Calculated properties

Task: estimate the PBEsol result for Er2BiTe (R-3m, No. 166) (at 4.5 gigapascals).
Answer: net moment 1.26 μB per atom

Q: What does r2SCAN give for NbCoGa2 (P4/mmm, No. 123)?
A: The net moment is 0.17 μB per atom.

Task: estimate the PBEsol result for Rb2MnI5Br (I4mm).
Answer: net moment 0.34 μB per atom

Task: estimate the r2SCAN result for TiCu3 (Pm-3m, No. 221).
Answer: net moment 0.40 μB per atom

Q: What does rVV10 give for CoNi2Ga (P4/mmm, No. 123) (uniaxial strain ε = -1% along [001])?
A: The net moment is 0.48 μB per atom.

Task: estimate the rev-vdW-DF2 result for Co2Ni2GaHg3 (Fmmm, No. 69).
Answer: net moment 0.17 μB per atom

Q: What does PBEsol give for GdGaO3 (R-3c)?
A: The net moment is 1.40 μB per atom.

Task: estimate the r2SCAN-L result for 2H-vanadium ditelluride (P63/mmc, No. 194).
Answer: net moment 0.33 μB per atom

Task: estimate the HSE06 result for CsOsF6 (R-3) (-3% uniaxial strain along [1-100]).
Answer: net moment 0.38 μB per atom

Q: What does HSE06 give for La2FeZnO6 (R-3, No. 148)?
A: The net moment is 0.20 μB per atom.

Task: estimate the r2SCAN result for Heusler TiCo2Al (Fm-3m, No. 225) (biaxially strained by +1.2% in the (001) plane).
Answer: net moment 0.25 μB per atom
When unstrained TiCo2Al (Fm-3m) is measured, the saturation moment per atom is 0.1875 μB (5 K, SQUID magnetometry).

Q: What does PBEsol+SOC give for HfZr2VN4 (Pmmm, No. 47) (remark: doubtful)?
A: The net moment is 0.00 μB per atom.

Task: estimate the HSE06 result for CoIr3Ni (Cm).
Answer: net moment 0.74 μB per atom

Task: estimate the LDA result for FeRhF6 (R-3, No. 148).
Answer: net moment 0.62 μB per atom

Task: estimate the r2SCAN result for Mn2IrSn (F-43m, No. 216) (remark: not the ground state).
Answer: net moment 2.14 μB per atom
When Mn2IrSn (inverse tetragonal Heusler, I-4m2) is measured, the saturation moment per atom is 0.375 μB (1.8 K, SQUID magnetometry).

Task: estimate the PBEsol+SOC result for AgFeSb (P4/nmm).
Answer: net moment 0.81 μB per atom

Q: What does r2SCAN+rVV10 give for Cs2KCuF6 (Fm-3m) (-2.4% biaxial strain in the (111) plane, other dimensions held)?
A: The net moment is 0.20 μB per atom.

Q: What does SOGGA give for EuMn2Bi2 (P-3m1, No. 164) (remark: not the ground state)?
A: The net moment is 3.06 μB per atom.

Task: estimate the PBEsol result for W2CrSi2C5 (P3m1, No. 156).
Answer: net moment 0.11 μB per atom

Task: estimate the HSEsol result for K2VI3F (Immm).
Answer: net moment 0.43 μB per atom

Q: What does rVV10 give for Au2RuBr6 (R-3, No. 148)?
A: The net moment is 0.12 μB per atom.

Q: What does PBEsol give for TiCu2Al2 (I4/mmm, No. 139)?
A: The net moment is 0.15 μB per atom.

Q: What does PBEsol give for MnNiAl2 (Cmmm, No. 65)?
A: The net moment is 0.52 μB per atom.
In experiments on Ni0.5Mn0.5Al (alloy, Pm-3m), the saturation moment per atom is 0.385 μB (4 K, vibrating sample magnetometry).

Q: What does r2SCAN give for NiPd5Ag2 (P2/m, No. 10) (lattice parameters set to Pd5PtAg2 values)?
A: The net moment is 0.26 μB per atom.

Task: estimate the HSE06 result for Cs2VI3F (Immm) (+1% uniaxial strain along [010]).
Answer: net moment 0.43 μB per atom

Q: What does r2SCAN give for Ba2CuTeO6 (I4/mmm, No. 139)?
A: The net moment is 0.10 μB per atom.

Task: estimate the PBEsol result for VFeSb (P63/mmc, No. 194) (uniaxial strain ε = -3% along [1-100]) (remark: doubtful).
Answer: net moment 0.11 μB per atom

Task: estimate the r2SCAN result for Co4AlIn2Ge (Pmmm, No. 47) (biaxially strained by +4.5% in the (001) plane).
Answer: net moment 0.39 μB per atom

Task: estimate the PBEsol result for EuOH (R-3m, No. 166) (-4.5% biaxial strain parallel to (0001), zero out-of-plane strain).
Answer: net moment 2.00 μB per atom

Task: estimate the r2SCAN result for iron monoboride (Cmcm, No. 63) ([100], [001] shear strain component = +6.75%).
Answer: net moment 0.96 μB per atom
Measurements on unstrained FeB (FeB type, Pnma) find a saturation moment per atom of 0.56 μB (bulk magnetic measurements).

Task: estimate the rVV10 result for copper(II) fluoride (Cmce, No. 64).
Answer: net moment 0.33 μB per atom

Task: estimate the HSE06 result for GdAgTe2 (P-421m, No. 113).
Answer: net moment 0.00 μB per atom